crystal & space group & case & theory & remark & result & expt. \\
\hline
rutile-type SiO$_2$ & - & - & GLLB-SC & - & theoretical E$_{gap}$ 8.97 eV & optical gap = 8.75 eV (single crystal, 290 K, optical absorption threshold) \\
In2Ga2AlP5 & Cm & +1% biaxial strain in the (010) plane & DFT-PBEsol & - & lattice parameter a 13.31 Å; b-axis lattice constant 3.942 Å; unit cell dimension c 9.822 Å; density 4.079 g/cm^3; mean distance to the closest neighbouring atom 2.404 Å; min. P–1NN distance 2.357 Å & - \\
cubic perovskite PbSnO$_3$ & - & - & GW (G0W0 from PBE) & - & theoretical E$_{gap}$ 2.18 eV & PbSnO3 (Fd-3m): band gap = 2.8 eV (powder, UV-vis diffuse reflectance) \\
BaRbFe4As4 & Cmmm & spins ferromagnetic & DFT (r2SCAN) & - & theoretical E$_{gap}$ 0.00 eV & - \\
ZnSiCl$_6$ & - & two-dimensional (2D) nanosheet & DFT-PBEsol & - & hole eff. mass (directional harmonic avg.) 1.846 m_0 & - \\
Ruddlesden–Popper Li$_2$SrNb$_2$O$_7$ & I4/mmm & - & DFT-PBEsol & doubtful: the differences between the cells may be largely numerical noise or rounding & hole eff. mass (directional harmonic avg.) 1.624 m_0 & - \\
ordered In$_{0.8}$Ga$_{0.2}$As$_{0.4}$Sb$_{0.6}$ & Cm & - & DFT-PBEsol & - & min. Sb–1NN distance 2.651 Å; maximum first-shell Sb–neighbour separation r$_{max}$ 2.836 Å & - \\
TiVWGe$_6$ & P2 & -2.4% uniaxial strain parallel to [010] & MACE-MPA-0 (machine-learned potential) & - & elastic strain energy 8.298 meV/atom; σ (uniaxial, tension positive) -7.253 GPa & - \\
Ge$_2$BiSb$_3$Se$_8$ & C222 & - & DFT-PBE & - & density 5.926 g/cm^3; mean distance to the closest neighbouring atom 2.831 Å; lattice parameter a 8.148 Å; b-axis lattice constant 11.41 Å; unit cell dimension c 8.148 Å; Se-site bond distance averaged over the first neighbor shell 2.873 Å & - \\
Ni$_5$Au$_3$ & I4/mmm & under biaxial strain of -3% in the (110) plane & DFT-PBE & - & volume per atom 13.3 Å³ per atom & - \\
ordered Ba$_{0.5}$Ca$_{0.5}$Sb$_2$ & Pm & under biaxial strain of -2% in the (100) plane & DFT-PBEsol & - & density of states N(E) averaged over approximately E$_F$ ± 0.2 eV 0.269 states/eV per atom; elastic strain energy 4.783 meV/atom; mean in-plane stress (negative in compression) -1.249 GPa & - \\
ordered MoSe$_{0.25}$Te$_{1.75}$ & P3m1 & under biaxial strain of +0.5% in the (0001) plane & DFT-PBE & doubtful & electron band mass 0.81 m_0 & - \\
Bi$_2$FeAlO$_6$ & R$\bar{3}$ & under biaxial strain of -2% in the (0001) plane & DFT-PBE & doubtful & electron band mass 2.89 m_0 & - \\
Ge$_2$Si$_3$C$_3$Sn$_2$ & R3m & under biaxial strain of -1% in the (0001) plane & DFT (LDA) & - & volume per atom 15.8 Å³ per atom & - \\
ordered AlP$_{0.25}$As$_{0.75}$ & Pmm2 & - & LAK & - & G$_{VRH}$ 50.07 GPa; Hill-averaged Young's modulus 123.6 GPa; ν$_{VRH}$ 0.234; empirically predicted hardness H$_V$ 7.561 GPa; longitudinal sound velocity v$_l$ (polycrystalline) 6.599 km s⁻¹ & - \\
GeSi$_2$O$_6$ & C222 & under biaxial strain of +1.5% in the (001) plane & rigid-ion Morse (force field) & - & volume per atom 15.0 Å³ per atom & - \\